DFT results

WMoPtAl9 [P312, no. 149] / r²SCAN / ρ: 6.597 g/cm^3 / mean nearest-neighbor separation: 2.710 angstrom / lattice constant a: 4.869 angstrom / c lattice constant: 8.799 angstrom / mean distance between the platinum site and the 12 closest atoms: 2.748 angstrom
ordered ScP0.25Sb0.75 [Cmmm, no. 65] / r²SCAN / min. optical phonon freq. at Γ (imag. as negative): 83.17 1/cm
alpha′-Ag3In [Pm-3m], +1% uniaxial strain along [111] / HISS / calculated energy band gap: 0.00 eV
InBSb2 [P-4m2, no. 115] / HSE / isotropic shear modulus μ (Hill approximation): 35.98 GPa / VRH-averaged elastic modulus E: 91.26 GPa / elastic stiffness constant C11: 118.4 GPa / elastic stiffness constant C12: 28.75 GPa / elastic stiffness constant C13: 45.22 GPa / elastic stiffness constant C33: 116.7 GPa
IrPdCuGa [F-43m] / HSE / elastic stiffness constant C44: 105.8 GPa / ν (Hill average): 0.337 / longitudinal wave speed c_L in a polycrystal: 4.817 km s⁻¹ / polycrystalline transverse sound velocity: 2.391 km s⁻¹ / Debye temperature from elastic constants: 335.5 K
Na3AgLi2Sb2 [P3m1, no. 156] / r²SCAN / conduction-band effective mass: 0.09 mₑ
ScGa4AlSb6 [P3m1, no. 156] / GGA-PBEsol / heat of formation: -0.15 eV atom⁻¹
LaYPd2 [Amm2, no. 38] / LDA / density of states within about 0.2 eV of the Fermi energy: 0.678 states/eV per atom / mean carrier speed at the Fermi energy: 4.414 10⁵ m/s
ordered Sc0.5In0.25Al0.25N [Cmmm, no. 65], under biaxial strain of -2% in the (100) plane / GGA-PBEsol / mean atomic volume: 10.5 Å3/atom
ordered AlP0.8Sb0.2 [I-4m2, no. 119] / GGA-PBEsol (remark: doubtful) / total (electronic + ionic) dielectric constant: 11.3
CuAl2AsS2 [I-4m2, no. 119] / GGA-PBEsol / elastic stiffness constant C13: 65.51 GPa / elastic stiffness constant C33: 111.1 GPa / elastic stiffness constant C44: 45.49 GPa / ν (Hill average): 0.311 / longitudinal wave speed c_L in a polycrystal: 5.995 km s⁻¹ / polycrystalline transverse sound velocity: 3.142 km s⁻¹
strontium hafnate [R-3, no. 148] / vdW-DF2 / mean atomic volume: 15.8 Å3/atom
GaAlNP [R3m, no. 160] / HSE / heat of formation: -0.48 eV atom⁻¹
CsAuC2 [P4/mmm, no. 123] / TM / calculated direct band gap: 1.748 eV
ZrPtS2Se2 [C2/m, no. 12] / HISS+SOC / calculated energy band gap: 1.24 eV
CdTiSO6 [P312, no. 149] / PET-OMAD-S+D3(BJ) (machine-learned potential) (remark: without LO-TO splitting) / highest-frequency Γ mode without LO–TO splitting: 747 1/cm
ordered In0.25Al0.75P0.75As0.25 [Pm, no. 6] / evGW0@r2SCAN / calculated energy band gap: 2.34 eV
sodium hydride [Fm-3m, no. 225] / r²SCAN / mean atomic volume: 13.8 Å3/atom [lab value: volume 14.53 Å³/atom (diffraction)]
ordered Ta0.5Nb0.5 [P21/m, no. 11] / GGA-PBEsol / min. optical phonon freq. at Γ (imag. as negative): 91.78 1/cm / λ: 1.064 / electronic mean free path at T = 300 K: 2.911 nm [lab value: TaNb (alloy, Im-3m): electron–phonon coupling constant 0.708 (by McMillan's formula)]
LaCO [C2/m, no. 12] / PBEsol+SOC / calculated direct band gap: 2.984 eV
BeCd3Se2Te2 [Cmm2, no. 35] / revPBE0 / calculated direct band gap: 2.476 eV
Ba4Tl3InP4 [Cm] / LDA (remark: doubtful: it includes the strain energy of another functional's geometry) / heat of formation: -0.70 eV atom⁻¹
SrY2F8 [C2/m, no. 12], under uniaxial strain of -0.5% in the [001] direction / GGA-PBEsol / min. optical phonon freq. at Γ (imag. as negative): -26.53 1/cm / average high-frequency dielectric constant: 2.572 / isotropically averaged refractive index n(λ → ∞): 1.604
Ca3W2P6 [I4/mmm, no. 139] / LAK / calculated energy band gap: 0.00 eV
HfNiSi4 [C2/m] / GGA-PBEsol / density of states within about 0.4 eV of the Fermi energy: 0.356 states/eV per atom / highest Gamma-point phonon wavenumber of the calculated cell: 443.7 1/cm
tin telluride [P63/mmc, no. 194] / PET-OMAD-S (machine-learned potential) / mean atomic volume: 38.8 Å3/atom [lab value: SnTe (Fm-3m): volume 31.55 Å³/atom (diffraction)]
Sc2ZrZn3 [P4/mmm] / r²SCAN / ρ_0 × λ (∥ c): 24.38 10⁻¹⁶ Ω m²
reidite (zirconium silicate), under 15 GPa / LAK / mean atomic volume: 9.5 Å3/atom [lab value: ZrSiO4 (I41/a) at ambient pressure: volume 9.81 Å³/atom (diffraction)]
CaNbO3 [R3c] / GGA-PBEsol / min. optical phonon freq. at Γ (imag. as negative): 105.1 1/cm
RbScTe2 [R-3m, no. 166] / r²SCAN (remark: without LO-TO splitting) / highest-frequency Γ mode without LO–TO splitting: 235 1/cm
AlSiCN [P3m1], +1.2% biaxial strain in the (0001) plane / WC / calculated direct band gap: 4.012 eV
Ba2SrTl2AsP3 [Cm, no. 8] / SevenNet-0 (machine-learned potential) / heat of formation: -0.70 eV atom⁻¹